Calculated properties

DFT-PBE predicts that K4ZnP2 (R-3m) (+1.5% shear strain between [0001] and [1-100]) (remark: doubtful) has a directionally averaged hole effective mass (harmonic mean) of 2.519 m₀.
PET-MAD-S 1.6 (machine-learned potential) predicts that TiV (Pmmn, No. 59) has a minimum optical phonon frequency ω_min at the Γ point (imaginary modes negative) of 69.13 1/cm.
r2SCANh predicts that ScIn2GaO6 (R3, No. 146) has a calculated smallest direct gap of 4.262 eV.
DFT-PBEsol predicts that Ti4CN3 (Cmmm, No. 65) (-1% biaxial strain in the (100) plane) has a mean atomic volume of 9.3 A^3/atom.
DFT-PBEsol predicts that NaTl (Fd-3m, No. 227) (+3% biaxial strain in the (110) plane, other dimensions held) has a calculated VBM–CBM gap of 0.00 eV.
When InN (P63mc) is measured, the volume is 15.39 Å³/atom (diffraction). DFT (LDA) gives rock-salt InN (Fm-3m) a mean atomic volume of 12.4 A^3/atom.
DFT-r2SCAN gives MgSiO3 ilmenite (remark: doubtful: it includes the strain energy of another functional's geometry) an E − E(C2/m) of -145.1 meV atom⁻¹.
rev-vdW-DF2 predicts that BN (P-6m2, No. 187) (+3% biaxial strain in the (0001) plane) (remark: doubtful) has a directionally averaged hole effective mass (harmonic mean) of 0.959 m₀.